Calculated properties

Compound	Symmetry	Case	expt.	Theory	Remark	Volume per atom [Å^3/atom]
VSiC2	P3m1	-	-	DFT-PBEsol	-	10.9
NaVSeO$_4$	P$\bar{3}$m1	-	-	PBE+U	-	13.8
Sn	P6$_3$/mmc	-	Sn (I41/amd): volume = 27.06 Å³/atom (298 K, diffraction)	PET-OMat-S (machine-learned potential)	-	36.8
wolframite-type MgWO$_4$	P2/c	-0.8% isotropic strain within the (100) plane	unstrained MgWO4 (P2/c): volume = 11.00 Å³/atom (diffraction)	DFT-PBEsol	-	10.9
B2NP	P-6m2	-	-	vdW-DF	-	13.8
TiNbC$_2$	P4/mmm	-	-	PBE+rVV10L	-	10.8
4H-SiC	-	-	SiC (R3m): volume = 10.33 Å³/atom (diffraction)	DFT-PBEsol	-	10.4
ScAl$_2$F$_9$	P4/mmm	-	-	PET-MAD-S 1.6+D3(BJ) (machine-learned potential)	-	13.3
In$_2$GaP$_2$As	Imm2	+1.5% isotropic strain within the (001) plane	-	WC	-	24.8
berthierite (FeSb$_2$S$_4$)	-	-1.6% [100] uniaxial strain	unstrained FeSb2S4 (Pnma): volume = 21.65 Å³/atom (diffraction)	DFT-PBEsol	doubtful	18.8
MnSe	R$\bar{3}$m	-1% isotropic strain within the (11$\bar{2}$0) plane	unstrained MnSe (P63mc): volume = 24.70 Å³/atom (diffraction)	SevenNet-0 (machine-learned potential)	-	19.8
CdZnSeTe	Pmm2	+2% isotropic strain within the (001) plane	-	PET-MAD-S 1.6 (machine-learned potential)	-	29.1
MgMn6Ga3As3	P-6m2	+1.6% biaxial strain in the (0001) plane	-	DFT-PBE	-	14.9
ordered Si$_{0.5}$Ge$_{0.5}$	R3m	-0.5% isotropic strain within the (0001) plane	-	DFT-PBE	-	21.9
Na3GdBr6	R3	-	-	DFT-PBE	-	32.5
Hf$_4$AlSiC$_2$	Pm	20 GPa	-	DFT-PBEsol	-	13.9